DFT results

Formula  Space group  Functional  Result  experiment
Cd<sub>2</sub>FeOCl<sub>5</sub>  C2/m  r2SCAN+U  magnetic moment per atom 0.00 μB per atom  -
Mn<sub>5</sub>O<sub>8</sub>  C2/m  DFT-r2SCAN  volume 10.3 A^3/atom  volume = 10.42 Å³/atom (diffraction)
potassium cyanide  P4mm  DFT-r2SCAN  magnetic moment per atom 0.00 μB per atom  -
EuIr2  Fd-3m  DFT-PBE  enthalpy of formation -0.54 eV atom⁻¹  -
YF3  P63/mmc  r2SCAN+rVV10  mass per unit volume 5.61 g/cm³; E<sub>compound</sub> − E<sub>competing</sub> phases 347 meV per atom; E<sub>coh</sub> 5.95 eV atom⁻¹  YF3 (Pnma): cohesive energy = 6.14 eV per atom (heats of formation); YF3 (orthorhombic, Pnma): density = 5 g/cm³
CeTiGe  I4/mmm  DFT-r2SCAN  enthalpy of formation -0.72 eV atom⁻¹  -
NaAcO<sub>2</sub>  Pnma  DFT-r2SCAN  enthalpy of formation -2.78 eV atom⁻¹  -
NaBaBi  P-62m  r2SCAN+rVV10  mass per unit volume 5.61 g/cm³; E<sub>compound</sub> − E<sub>competing</sub> phases -80 meV per atom; E<sub>coh</sub> 2.94 eV atom⁻¹  -